α-germanium monotelluride (No. 160), under uniaxial strain of +1% in the [11-20] direction | SCAN | average volume per atom 26.5 Å3/atom [measured: unstrained GeTe (Fm-3m): volume 27.16 Å³/atom (diffraction)]
Sc2Nb2AuCu (No. 8), -0.75% equibiaxial strain in (001) | PET-OMAD-S (machine-learned potential) | average volume per atom 17.7 Å3/atom
Fe3NiTi2O8 (No. 15) | PBE+U | largest on-site spin moment 3.720 μB
W2Mo (No. 69), under uniaxial strain of +1.5% in the [010] direction | r²SCAN | unit-cell parameter a 3.157 Å | b 4.543 Å | unit-cell parameter c 13.38 Å | D_calc 16.05 g/cc | average nearest-neighbor distance ⟨dNN⟩ 2.731 Å | shortest W nearest-neighbour distance 2.731 Å
Zn5S3SeTe (No. 44) | LAK | electron effective mass 0.18 m_e
BaPbZrNbO6 (No. 47) | MACE-MPA-0 (machine-learned potential) | heat of formation -2.72 eV per atom
ordered Ba0.75Sr0.25Si2 (No. 155), -0.8% equibiaxial strain in (11-20) | PBEsol | elastic strain energy 1.323 meV atom⁻¹ | average of the two in-plane principal stresses (tension taken as positive) -1.067 GPa
InGaAlAs3 (No. 8), Cm-ordered, unlike-pair fraction 71% | LDA | unit-cell parameter a 13.49 Å | b 4.072 Å | unit-cell parameter c 5.763 Å | D_calc 5.059 g/cc | average nearest-neighbor distance ⟨dNN⟩ 2.459 Å
NiCu4 (R-3m) | MACE-MPA-0 (machine-learned potential) (remark: without LO-TO splitting) | highest phonon wavenumber at q = 0 (without LO–TO splitting) 247 cm^-1
NbWS2Se2 (No. 187), at 2 gigapascals | PBE+D3(BJ) | average volume per atom 18.6 Å3/atom
NbV (Pm-3m) | PBE | average volume per atom 16.0 Å3/atom
ScBiAl2O6 (P-3m1) | HSEsol | theoretical VBM–CBM gap 2.95 eV
NiFe (No. 221) | MACE-MPA-0 (machine-learned potential) | average volume per atom 11.7 Å3/atom [measured: NiFe (P4/mmm): volume 11.49 Å³/atom (diffraction)]
ordered TiSi0.5Ge0.5 (No. 12), -1% equibiaxial strain in (001) | r²SCAN | average volume per atom 15.1 Å3/atom
InNbC2 (P63mc) | PBEsol | heat of formation 0.53 eV per atom
ordered Hf0.4Zr0.6O2 (No. 139), +2.25% equibiaxial strain in (001) | SevenNet-l3i5 (machine-learned potential) | elastic strain energy 20.29 meV atom⁻¹ | average of the two in-plane principal stresses (tension taken as positive) 12.88 GPa
WTi3O8 (C2/m), +1% biaxial strain in the (001) plane | PBEsol (remark: doubtful) | elastic strain energy 1.747 meV atom⁻¹ | average of the two in-plane principal stresses (tension taken as positive) 2.913 GPa
GeSiN2O (No. 8), +1.5% equibiaxial strain in (001) | PBE | unit-cell parameter a 5.773 Å | b 9.337 Å | unit-cell parameter c 5.026 Å | D_calc 3.549 g/cc | average nearest-neighbor distance ⟨dNN⟩ 1.738 Å | shortest Si nearest-neighbour distance 1.667 Å
CaO2 (I4/mmm) | r²SCAN | heat of formation -2.08 eV per atom [measured: formation enthalpy -2.277 eV/atom (CaC2 type, 298 K)]
ScPb2BiO6 (No. 38) | MACE-MPA-0 (machine-learned potential) | minimum optical phonon frequency ω_min at the Γ point (imaginary modes negative) -45.95 cm^-1
InS, sheet | PBEsol | average nearest-neighbor distance ⟨dNN⟩ 2.517 Å | thickness t measured between outermost atomic centres 5.157 Å | unit-cell parameter a 3.842 Å | mean bond length between the S site and its 3 nearest neighbours 2.517 Å
CaCrNbO5 (No. 15) | PBE+U | unit-cell parameter a 6.737 Å | b 9.555 Å | unit-cell parameter c 7.499 Å | β angle of the conventional unit cell 114.1 degrees
ordered ZnSe0.5Te0.5 (No. 156) | PET-OMat-S+D3(BJ) (machine-learned potential) (remark: without LO-TO splitting) | highest phonon wavenumber at q = 0 (without LO–TO splitting) 213 cm^-1
ordered Zr0.5Ti0.5N (No. 123), +1% axial strain along [001] at fixed cross-section | PBE | minimum optical phonon frequency ω_min at the Γ point (imaginary modes negative) 216.0 cm^-1